Compound & Space group & Theory & Result & measured \\
\hline
CaCu3O(PO4)3 & P21/m & r2SCAN shifted to the HSE06 gap & n(0) 2.73; electronic part of the relative permittivity (ε$_{el}$) 7.47; refractive index at a wavelength of 589 nm 2.58; long-wavelength Δn 0.769; birefringence at a wavelength of 589 nm 2.031; E$_{onset}$ (direct absorption, α = 1/μm) 1.05 eV & - \\
K3AgGe4 & Pmmn & r2SCAN shifted to the HSE06 gap & n(0) 2.95; electronic part of the relative permittivity (ε$_{el}$) 8.70; refractive index at a wavelength of 589 nm 4.06; long-wavelength Δn 0.582; birefringence at a wavelength of 589 nm 1.408; E$_{onset}$ (direct absorption, α = 1/μm) 1.84 eV & - \\
Ba$_2$AcPuO$_6$ & P2$_1$/c & r2SCAN shifted to the HSE06 gap & n(0) 1.99; electronic part of the relative permittivity (ε$_{el}$) 3.96; refractive index at a wavelength of 589 nm 2.03; long-wavelength Δn 0.018; birefringence at a wavelength of 589 nm 0.019; Abbe number 33 & - \\
ordered Mg$_{0.8}$Zn$_{0.2}$Se & R3m & r2SCAN+rVV10 shifted to the HSE06 gap & n(0) 2.15; electronic part of the relative permittivity (ε$_{el}$) 4.64; refractive index at a wavelength of 589 nm 2.25; long-wavelength Δn 0.014; birefringence at a wavelength of 589 nm 0.024; Abbe number 15 & - \\
K$_2$Pt(PO$_4$)$_2$ & P-3 & r2SCAN shifted to the HSE06 gap & n(0) 1.76; electronic part of the relative permittivity (ε$_{el}$) 3.10; refractive index at a wavelength of 589 nm 1.80; long-wavelength Δn 0.006; birefringence at a wavelength of 589 nm 0.005; Abbe number 26 & - \\
C20H16Cl6N4O4 & P-1 & r2SCAN+rVV10 shifted to the HSE06 gap & n(0) 1.95; electronic part of the relative permittivity (ε$_{el}$) 3.82; refractive index at a wavelength of 589 nm 2.02; long-wavelength Δn 0.521; birefringence at a wavelength of 589 nm 1.165; E$_{onset}$ (direct absorption, α = 1/μm) 1.52 eV & - \\
UV$_3$O$_{10}$ & P-1 & r2SCAN+U shifted to the HSE06 gap & n(0) 2.40; electronic part of the relative permittivity (ε$_{el}$) 5.74; refractive index at a wavelength of 589 nm 2.59; long-wavelength Δn 0.080; birefringence at a wavelength of 589 nm 0.109; E$_{onset}$ (direct absorption, α = 1/μm) 2.31 eV & - \\
Li$_2$Nb(PO$_4$)$_2$ & Pnnm & r2SCAN shifted to the HSE06 gap & n(0) 1.70; electronic part of the relative permittivity (ε$_{el}$) 2.89; refractive index at a wavelength of 589 nm 1.76; long-wavelength Δn 0.029; birefringence at a wavelength of 589 nm 0.036; E$_{onset}$ (direct absorption, α = 1/μm) 2.31 eV & - \\
MgNb$_4$VO$_{12}$ & P1 & r2SCAN+U shifted to the HSE06 gap & n(0) 2.39; electronic part of the relative permittivity (ε$_{el}$) 5.74; refractive index at a wavelength of 589 nm 2.33; long-wavelength Δn 0.142; birefringence at a wavelength of 589 nm 0.139; E$_{onset}$ (direct absorption, α = 1/μm) 1.67 eV & - \\
C$_5$H$_3$N$_2$S$_2$ & P2$_1$ & r2SCAN+rVV10 shifted to the HSE06 gap & n(0) 2.34; electronic part of the relative permittivity (ε$_{el}$) 5.49; long-wavelength Δn 0.295; birefringence at a wavelength of 589 nm 2.056; E$_{onset}$ (direct absorption, α = 1/μm) 1.60 eV; theoretical absorption onset relative to the band gap 0.06 eV & - \\
Rb$_4$BaSi$_3$O$_9$ & Ama2 & r2SCAN shifted to the HSE06 gap & n(0) 1.62; electronic part of the relative permittivity (ε$_{el}$) 2.62; refractive index at a wavelength of 589 nm 1.63; long-wavelength Δn 0.004; birefringence at a wavelength of 589 nm 0.004; Abbe number 65 & - \\
Rb$_2$KAgO & P4/mmm & r2SCAN+rVV10 shifted to the HSE06 gap & n(0) 2.16; electronic part of the relative permittivity (ε$_{el}$) 4.67; refractive index at a wavelength of 589 nm 2.22; long-wavelength Δn 0.037; birefringence at a wavelength of 589 nm 0.038; E$_{onset}$ (direct absorption, α = 1/μm) 1.18 eV & - \\
Ca$_3$BN$_2$I$_3$ & R32 & r2SCAN+rVV10 shifted to the HSE06 gap & n(0) 1.94; electronic part of the relative permittivity (ε$_{el}$) 3.78; refractive index at a wavelength of 589 nm 2.00; long-wavelength Δn 0.075; birefringence at a wavelength of 589 nm 0.084; Abbe number 25 & - \\
La$_2$GeBr$_2$ & P-3m1 & r2SCAN+rVV10 shifted to the HSE06 gap & n(0) 3.26; electronic part of the relative permittivity (ε$_{el}$) 10.6; refractive index at a wavelength of 589 nm 2.73; long-wavelength Δn 0.730; birefringence at a wavelength of 589 nm 0.847; E$_{onset}$ (direct absorption, α = 1/μm) 0.81 eV & - \\
BaGaSbO$_5$ & C2/c & r2SCAN shifted to the HSE06 gap & n(0) 1.86; electronic part of the relative permittivity (ε$_{el}$) 3.46; refractive index at a wavelength of 589 nm 1.89; long-wavelength Δn 0.046; birefringence at a wavelength of 589 nm 0.048; Abbe number 36 & - \\
Na$_3$TlCl$_6$ & C2 & r2SCAN+rVV10 shifted to the HSE06 gap & n(0) 1.74; electronic part of the relative permittivity (ε$_{el}$) 3.03; refractive index at a wavelength of 589 nm 1.79; long-wavelength Δn 0.016; birefringence at a wavelength of 589 nm 0.017; Abbe number 21 & - \\
eitelite Na$_2$Mg(CO$_3$)$_2$ & - & r2SCAN shifted to the HSE06 gap & n(0) 1.56; electronic part of the relative permittivity (ε$_{el}$) 2.45; refractive index at a wavelength of 589 nm 1.58; long-wavelength Δn 0.161; birefringence at a wavelength of 589 nm 0.168; Abbe number 70 & refractive index = 1.45 (at 589 nm, along c) \\
SrPbO$_2$ & P2$_1$/m & r2SCAN+rVV10 shifted to the HSE06 gap & n(0) 2.15; electronic part of the relative permittivity (ε$_{el}$) 4.60; refractive index at a wavelength of 589 nm 2.25; long-wavelength Δn 0.098; birefringence at a wavelength of 589 nm 0.129; Abbe number 15 & - \\
C$_{11}$H$_{13}$NO$_2$ & C2 & r2SCAN+rVV10 shifted to the HSE06 gap & n(0) 1.75; electronic part of the relative permittivity (ε$_{el}$) 3.05; refractive index at a wavelength of 589 nm 1.79; long-wavelength Δn 0.241; birefringence at a wavelength of 589 nm 0.278; Abbe number 25 & - \\
Cs4PbSn3Cl12 & Im-3m & r2SCAN+rVV10 shifted to the HSE06 gap & n(0) 2.14; electronic part of the relative permittivity (ε$_{el}$) 4.59; refractive index at a wavelength of 589 nm 2.36; E$_{onset}$ (direct absorption, α = 1/μm) 1.50 eV; theoretical absorption onset relative to the band gap 0.02 eV; E$_{onset}$ (direct absorption, α = 10/μm) 2.52 eV & - \\
RbY$_3$F$_{10}$ & P6$_3$mc & r2SCAN shifted to the HSE06 gap & n(0) 1.52; electronic part of the relative permittivity (ε$_{el}$) 2.31; refractive index at a wavelength of 589 nm 1.53; long-wavelength Δn 0.001; birefringence at a wavelength of 589 nm 0.001; Abbe number 100 & - \\
C$_4$H$_5$FO$_2$ & P2$_1$/c & r2SCAN+rVV10 shifted to the HSE06 gap & n(0) 1.63; electronic part of the relative permittivity (ε$_{el}$) 2.67; refractive index at a wavelength of 589 nm 1.67; long-wavelength Δn 0.107; birefringence at a wavelength of 589 nm 0.116; Abbe number 25 & - \\
Tl$_2$PbP$_2$O$_7$ & R32 & r2SCAN shifted to the HSE06 gap with spin–orbit coupling & n(0) 1.96; electronic part of the relative permittivity (ε$_{el}$) 3.83; refractive index at a wavelength of 589 nm 2.02; long-wavelength Δn 0.087; birefringence at a wavelength of 589 nm 0.103; Abbe number 21 & - \\
CeAgTeS & R-3m & r2SCAN+rVV10 shifted to the HSE06 gap & n(0) 2.57; electronic part of the relative permittivity (ε$_{el}$) 6.58; refractive index at a wavelength of 589 nm 2.72; long-wavelength Δn 0.024; birefringence at a wavelength of 589 nm 0.026; E$_{onset}$ (direct absorption, α = 1/μm) 2.64 eV & - \\